When TaOsMg<sub>2</sub>K<sub>4</sub>O<sub>6</sub>F<sub>6</sub> (I4/mmm) is calculated with r2SCAN+U+rVV10, the volume is 12 Å³ per atom. When CoV<sub>2</sub>Hf (P3m1) is calculated with r²SCAN, the volume is 15 Å³ per atom. When TiRu3B2 (Pmmn) is calculated with r²SCAN, the volume is 11 Å³ per atom. We ran r2SCAN+rVV10 on ZnAl2TaS6 (P3m1) and found that its volume is 19 Å³ per atom. We ran r²SCAN on Ti<sub>2</sub>ScN (Cmmm) and found that its volume is 15 Å³ per atom. When TaMn2Fe6 (Imm2) is calculated with r²SCAN, the volume is 13 Å³ per atom. When CaCdSe2 (Pnma) is calculated with r²SCAN, the volume is 30 Å³ per atom. When V<sub>10</sub>Ti<sub>3</sub>O<sub>16</sub> (R-3m) is calculated with r2SCANh, the volume is 11 Å³ per atom. We ran r2SCAN+rVV10 on AlAg<sub>5</sub>S<sub>4</sub> (P2<sub>1</sub>) and found that its volume is 21 Å³ per atom. When U<sub>2</sub>ZnO<sub>6</sub> (P321) is calculated with r²SCAN, the volume is 13 Å³ per atom. We ran r2SCAN+U on Co<sub>2</sub>SrGeO<sub>6</sub> (I4mm) and found that its volume is 13 Å³ per atom. When PtNi<sub>3</sub>Fe<sub>4</sub>Si<sub>16</sub> (P4/mmm) is calculated with r²SCAN, the volume is 13 Å³ per atom. When Fe<sub>2</sub>BiLaO<sub>6</sub> (R3) is calculated with r²SCAN, the volume is 12 Å³ per atom. We ran r²SCAN on AlLi<sub>3</sub>S<sub>2</sub> (P-3m1) and found that its volume is 17 Å³ per atom. Experiment gives In (I4/mmm) a volume of 26.14 Å³/atom (diffraction). We ran r²SCAN on indium (R-3m) (without spin polarization) and found that its volume is 27 Å³ per atom. When Mg6Bi3Sb (R-3) is calculated with r²SCAN, the volume is 31 Å³ per atom.